Simulation summary

Formula  Space group  System  observed  Method  Remark  Result
Cu$_{3}$Ni$_{2}$Sr  P6/mmm, No. 191  -  -  HISS  doubtful  average DOS within approximately ±0.2 eV of the Fermi level 0.250 states/eV per atom
AuLaSi  P6$_{3}$/mmc, No. 194  -  -  r²SCAN  -  average DOS within approximately ±0.2 eV of the Fermi level 0.444 states/eV per atom; direction-averaged Drude plasma frequency 2.559 eV; ħω_p,ab 2.966 eV; Drude plasma energy ħω_p along the c axis 1.433 eV; mean ρ$_{0}$ × λ over crystal directions 35.63 10⁻¹⁶ Ω m²; ab-plane ρ × λ 28.04 10⁻¹⁶ Ω m²
PdPtZnZr  I$\bar{4}$m2, No. 119  -  -  optB88-vdW  -  average DOS within approximately ±0.2 eV of the Fermi level 0.468 states/eV per atom; average v$_{F}$ 2.724 10⁵ m/s
AlMgPd$_{2}$  Fm$\bar{3}$m, No. 225  -  -  MS2  -  average DOS within approximately ±0.2 eV of the Fermi level 0.378 states/eV per atom
MgRhZn  Amm2, No. 38  (100) plane strained biaxially by +3%  -  v2-sregTM  -  average DOS within approximately ±0.2 eV of the Fermi level 0.260 states/eV per atom
Rh3Zn2Sb  P-3m1  +3% uniaxial strain along [11-20]  -  BEEF-vdW  -  average DOS within approximately ±0.2 eV of the Fermi level 0.575 states/eV per atom; longitudinal stress in uniaxial tension (+) or compression (−) 4.359 GPa
L21 InMnPd$_{2}$  -  (001) plane strained biaxially by -0.75%  unstrained InMnPd2 (Fm-3m): ordered moment 4.3 μB (powder, for Mn, neutron diffraction)  LAK  -  average DOS within approximately ±0.2 eV of the Fermi level 0.397 states/eV per atom; average v$_{F}$ 8.752 10⁵ m/s; spin polarization near the Fermi level -16.93 %; largest local spin magnetic moment μ$_{spin}$ 4.190 μ_B
Zr3TaC2N2  R-3m  +1.5% biaxial strain in the (0001) plane  -  PBEsol  -  average DOS within approximately ±0.2 eV of the Fermi level 0.305 states/eV per atom; E$_{strain}$ 8.379 meV atom⁻¹; average in-plane stress (tensile positive) 7.542 GPa
AlGaRu  Cmcm, No. 63  using the MgRuGa cell parameters  -  LDA  doubtful: the average over energy may be far from the value at the Fermi level itself, and can even change the other way  average DOS within approximately ±0.2 eV of the Fermi level 0.343 states/eV per atom
AlCTi$_{2}$ MAX phase  -  -  -  r2SCAN+SOC  -  average DOS within approximately ±0.2 eV of the Fermi level 0.323 states/eV per atom
CuFSbSr  P4/nmm, No. 129  -  -  HSE06  -  average DOS within approximately ±0.2 eV of the Fermi level 0.181 states/eV per atom
NbNiCuAl  P-6m2  -  -  r²SCAN  -  average DOS within approximately ±0.2 eV of the Fermi level 0.443 states/eV per atom
ordered Mg$_{0.25}$Cd$_{0.75}$Te  C2/m, No. 12  -  -  LDA  -  average DOS within approximately ±0.2 eV of the Fermi level 0.394 states/eV per atom
IrSiSr  P4/nmm, No. 129  -  -  HSE12s  -  average DOS within approximately ±0.2 eV of the Fermi level 0.411 states/eV per atom
Pd2Ni  I4/mmm  +2% uniaxial strain along [001]  -  HSE06  -  average DOS within approximately ±0.2 eV of the Fermi level 0.296 states/eV per atom; spin polarization near the Fermi level -32.80 %; largest local spin magnetic moment μ$_{spin}$ 1.366 μ_B; E$_{strain}$ 2.034 meV atom⁻¹; longitudinal stress in uniaxial tension (+) or compression (−) 2.569 GPa
ordered Ti$_{0.5}$Zr$_{0.5}$WSi  I4mm, No. 107  -  -  PBEsol  -  average DOS within approximately ±0.2 eV of the Fermi level 0.519 states/eV per atom; elastic tensor component C$_{11}$ 199.8 GPa; elastic tensor component C$_{12}$ 214.3 GPa; elastic tensor component C$_{13}$ 126.4 GPa; elastic tensor component C$_{33}$ 351.4 GPa; elastic tensor component C$_{44}$ 69.78 GPa
Ti3Ru4Cu  R-3m  on the lattice of Ti3Ru4Al  -  r²SCAN  -  average DOS within approximately ±0.2 eV of the Fermi level 0.651 states/eV per atom
Bi$_{2}$ScV$_{2}$Zr  I4mm, No. 107  -  -  HSE06  -  average DOS within approximately ±0.2 eV of the Fermi level 0.478 states/eV per atom
CHf$_{2}$S MAX phase  -  -  -  WC  -  average DOS within approximately ±0.2 eV of the Fermi level 0.183 states/eV per atom
AuInSn  I4/mmm, No. 139  -  -  vdW-DF3-opt2  -  average DOS within approximately ±0.2 eV of the Fermi level 0.446 states/eV per atom
InOSr$_{3}$  Pm$\bar{3}$m, No. 221  -  -  LDA  -  average DOS within approximately ±0.2 eV of the Fermi level 1.002 states/eV per atom
Eu$_{2}$O$_{2}$Se  P$\bar{3}$m1, No. 164  -3% strain along [11$\bar{2}$0], no Poisson relaxation  -  PBEsol+SOC  -  average DOS within approximately ±0.2 eV of the Fermi level 1.748 states/eV per atom; largest local spin magnetic moment μ$_{spin}$ 6.050 μ_B; highest atom-resolved orbital moment m$_{L}$ in absolute value 0.944 μ_B
Ba2CuAuO4  P4/mmm  -  -  HSE06  -  average DOS within approximately ±0.2 eV of the Fermi level 0.310 states/eV per atom; largest local spin magnetic moment μ$_{spin}$ 0.605 μ_B
HfZr2Pt3Ga3  Amm2  -  -  r²SCAN  -  average DOS within approximately ±0.2 eV of the Fermi level 0.222 states/eV per atom